Calculated properties

## Ir
PW91 results
density of states within about 0.2 eV of the Fermi level: 0.947 states/eV per atom
mean Fermi velocity: 7.687 10⁵ m/s
Drude plasma energy (mean over directions): 10.48 eV
resistivity times mean free path, ρλ (mean over directions): 3.720 10⁻¹⁶ Ω m²
measured: Ir (Fm-3m): product of resistivity and mean free path = 3.8 10⁻¹⁶ Ω m² (film, 295 K, by Fuchs' model, Fuchs-Sondheimer fit of resistivity against thickness)